Simulation summary

Q: What does v2-sregTM give for TiCo₃ (R-3m, #166)?
A: The magnetic moment is 0.69 μB per atom.

Task: estimate the r2SCAN result for Pb₄SiGe₅ (Cm, #8).
Answer: volume 29.2 Å³ per atom

Experiment gives GaAl2N3 (alloy, P63mc) a band gap of 4.87 eV (film, optical transmittance and reflectance).
Task: estimate the HSE06 result for GaAl2N3 (Imm2).
Answer: calculated smallest direct gap 4.598 eV

Task: estimate the AM05 result for ZrNi₆Al (P4/mmm, #123) (at 8 GPa).
Answer: density of states within about 0.2 eV of the Fermi level 0.710 states/eV per atom

Task: estimate the HSE06 result for Ag2ZnGeTe4 (I-4) (+2.4% shear strain between [100] and [001]).
Answer: calculated smallest direct gap 0.849 eV

Task: estimate the r2SCAN result for Na₂SrSnTe₄ (I-42m, #121).
Answer: hole mass (harmonic mean over directions) 0.567 m_e

Task: estimate the PBEsol result for SrHg3Ga (I4mm) (remark: without LO-TO splitting).
Answer: highest zone-center phonon 181 cm⁻¹

Task: estimate the HSE06 result for La₂W₄SiGe₃C₂ (I4mm, #107) (uniaxial strain ∥ [110]: -1.6%).
Answer: volume 16.5 Å³ per atom

Q: What does AM05 give for TiWNi2Zn2 (P-3m1)?
A: The volume is 12.8 Å³ per atom.

Q: What does r2SCAN+D3(BJ)-ATM give for TaTe₄ (P4/mcc, #124) (+3.38% shear, axes [110] and [001])?
A: The energy relative to the unstrained cell is 1.456 meV/atom and the shear stress is 0.488 GPa.

Task: estimate the r2SCAN result for SrLaPd₂As₂ (C2/m, #12).
Answer: lattice constant a 7.535 Å, lattice constant b 4.342 Å, lattice constant c 8.465 Å, density 7.066 g/cm³, mean distance to the nearest neighbour 2.762 Å and mean distance from Sr to its 12 nearest neighbours 3.330 Å

Q: What does r2SCAN+D3(BJ) give for NbS₂IBr (P-1, #2)?
A: The volume is 26.6 Å³ per atom.

Q: What does revTPSS give for Ta₃Nb₂W (Cmmm, #65) (remark: doubtful: it includes the strain energy of another functional's geometry)?
A: The energy of mixing from Nb5W and Ta5W in the Cmmm structure is -7.578 meV/atom.

Q: What does r2SCAN give for MgScZn (P-62m, #189)?
A: The density of states within about 0.2 eV of the Fermi level is 0.595 states/eV per atom, the shear modulus (Hill average) is 40.14 GPa, the Young's modulus (Hill average) is 99.95 GPa, the elastic constant C11 is 117.0 GPa, the elastic constant C12 is 26.39 GPa and the elastic constant C13 is 56.51 GPa.

Task: estimate the r2SCAN result for wurtzite BeSe (P6₃mc, #186) (+3% (11-20) biaxial strain, out-of-plane dimension fixed).
Answer: mean distance to the nearest neighbour 2.266 Å, shortest distance from Se to its first shell of neighbours 2.266 Å and longest distance from Se to its first shell of neighbours 2.311 Å

Task: estimate the r2SCAN result for SrNiSn₃ (Fmm2, #42).
Answer: lattice constant a 6.687 Å, lattice constant b 6.696 Å, lattice constant c 10.96 Å, density 6.800 g/cm³, mean distance to the nearest neighbour 2.708 Å and mean distance from Sn to its nearest neighbour 2.541 Å

Task: estimate the PBEsol result for Ca₂Pt₂Cd (Immm, #71).
Answer: lowest optical phonon at the zone centre (negative if imaginary) 72.18 cm⁻¹, electron-phonon coupling constant λ 0.237 and electrons' mean free path at 300 K 14.60 nm

Task: estimate the HSE06 result for HfSiC₂ (P6₃mc, #186).
Answer: calculated smallest direct gap 1.783 eV

Task: estimate the r2SCAN result for MgAs₂ (I4₁22, #98) (remark: without LO-TO splitting).
Answer: highest zone-center phonon 288 cm⁻¹

Q: What does PBE0 give for Ba₂CaF₆ (Immm, #71)?
A: The calculated smallest direct gap is 9.464 eV.

Q: What does HSE12 give for W2InGaO8 (Imm2)?
A: The volume is 11.2 Å³ per atom.

When unstrained TiCu (P4/nmm) is measured, the volume is 14.22 Å³/atom (diffraction).
Q: What does PBEsol give for γ-TiCu (P4/nmm, #129) (under biaxial strain of -3% in the (110) plane)?
A: The volume is 13.3 Å³ per atom.

Task: estimate the HSE06 result for Zr₂MoAu (Fm-3m, #225) (+3% (001) biaxial strain, out-of-plane dimension fixed).
Answer: calculated band gap 0.00 eV

Q: What does HSE06+D3(BJ) give for CdBiSbF8 (Cm)?
A: The calculated band gap is 5.44 eV.

Task: estimate the GFN1-xTB (tight binding) result for In₂Ga₄AlP₇ (Imm2, #44) (uniaxial strain ∥ [100]: +2%).
Answer: energy relative to the unstrained cell 2.563 meV/atom and uniaxial stress, positive in tension 1.770 GPa

Task: estimate the PBEsol result for In3GaTeS3 (Pm) (+1% biaxial strain in the (001) plane).
Answer: energy relative to the unstrained cell 0.939 meV/atom and mean in-plane stress, positive in tension 0.598 GPa

In experiments on Cd0.75Hg0.25Te (alloy, F-43m), the optical gap is 1.03 eV (film, electrodeposited, annealed at 300 C, optical absorption).
Q: What does DD-RSH-CAM give for Cd₃HgTe₄ (Pmm2, #25)?
A: The calculated smallest direct gap is 1.213 eV.

Task: estimate the MACE-MPA-0 (machine-learned potential) result for HgMn₃STe₃ (Amm2, #38) (remark: not the ground state).
Answer: volume 31.3 Å³ per atom

Task: estimate the PET-OMAD-S (machine-learned potential) result for Sr2SeTe (P4/mmm).
Answer: volume 33.1 Å³ per atom

Task: estimate the r2SCAN+SOC result for ZnHg₂Cu₃ (P-3m1, #164).
Answer: volume 14.9 Å³ per atom

Task: estimate the r2SCAN50 result for Ca4SbTe2Cl (I4/mmm).
Answer: calculated smallest direct gap 4.087 eV

Q: What does WC give for Li₂Ga₂SeS₃ (C2, #5)?
A: The volume is 20.8 Å³ per atom.